Computed values

We ran DFT-PBEsol on a sheet of ZnBiSbTe4 and found that its mean NN distance is 2.930 Å, its thickness excluding van der Waals radii is 10.55 Å, its a is 4.224 Å and its average distance from the Zn site to its 6 nearest neighbors is 2.861 Å.

When CdZnAsI [R3m] (-3% biaxial strain parallel to (0001), zero out-of-plane strain) is calculated with PET-OMAD-S (machine-learned potential), the lowest ω<sub>opt</sub>(Γ) (< 0 if imaginary) is 35.63 1/cm.

We ran DFT-PBE on W<sub>2</sub>MoSi<sub>6</sub> [C222] and found that its average volume per atom is 14 Å^3/atom.

When Nb<sub>3</sub>MoO<sub>6</sub> [R3] (biaxial ε<sub>∥</sub> = +1%, (0001) plane) is calculated with DFT-r2SCAN, the a is 4.931 Å, the lattice parameter c is 16.28 Å, the theoretical density is 6.839 g/cm^3, the mean NN distance is 2.094 Å, the shortest O–X distance (X in the first shell) is 2.088 Å and the distance from O to its farthest first-shell neighbor is 2.169 Å.

As measured, unstrained HfPtSi (Pnma) has a volume of 15.91 Å³/atom (diffraction). We ran DFT-PBEsol on HfPtSi [Pnma] (+0.5% biaxial strain in the (001) plane) and found that its average volume per atom is 16 Å^3/atom.

When K<sub>5</sub>AgS<sub>3</sub> [P-62m] is calculated with SevenNet-l3i5 (machine-learned potential), the lowest ω<sub>opt</sub>(Γ) (< 0 if imaginary) is 20.69 1/cm.

We ran GLLB-SC on AsNbO<sub>4</sub> [Pna2<sub>1</sub>] and found that its hole conductivity effective mass (directional harmonic mean) is 2.640 m_0.

We ran DFT-PBEsol on Re<sub>2</sub>NiSn [Ama2] (remark: doubtful: it includes the strain energy of another functional's geometry) and found that its heat of formation is 0.3 eV atom⁻¹.

We ran DFT-PBE on Lu4HfO4Se4 [C2/m] and found that its average volume per atom is 19 Å^3/atom.

We ran PET-OMAD-S (machine-learned potential) on Re<sub>2</sub>W<sub>3</sub>S<sub>5</sub>Se<sub>5</sub> [Cm] (remark: doubtful: it includes the strain energy of another functional's geometry) and found that its heat of formation is -0.6 eV atom⁻¹.

In experiments on unstrained Li2O (antifluorite, Fm-3m), the highest zone-centre phonon is 520 cm⁻¹ (powder, Raman spectroscopy). We ran PBE+D3(BJ) on Li2O [Fm-3m] (+1% biaxial strain in the (111) plane) (remark: without LO-TO splitting) and found that its ω<sub>max</sub>(Γ) is 552 1/cm.

We ran DFT-PBEsol on a 2D form of InGaS<sub>2</sub> and found that its mean NN distance is 2.433 Å, its thickness excluding van der Waals radii is 4.926 Å, its a is 3.701 Å and its average distance from the S site to its 3 nearest neighbors is 2.433 Å.

When Co6TiSiGe5 [P6mm] (at 15 GPa) is calculated with DFT (LDA), the theoretical band gap E<sub>g</sub> is 0.0 eV.

When Mo3NbS4Se4 [P3m1] is calculated with optB88-vdW, the theoretical band gap E<sub>g</sub> is 0.0 eV.

We ran DFT-r2SCAN on BaCuZrO<sub>4</sub> [I4mm] (remark: doubtful) and found that its average DOS within approximately ±0.2 eV of the Fermi level is 0.093 states/eV per atom.

When In<sub>4</sub>P<sub>3</sub>As [Amm2] is calculated with HSE06@PBE, the theoretical band gap E<sub>g</sub> is 1.0 eV.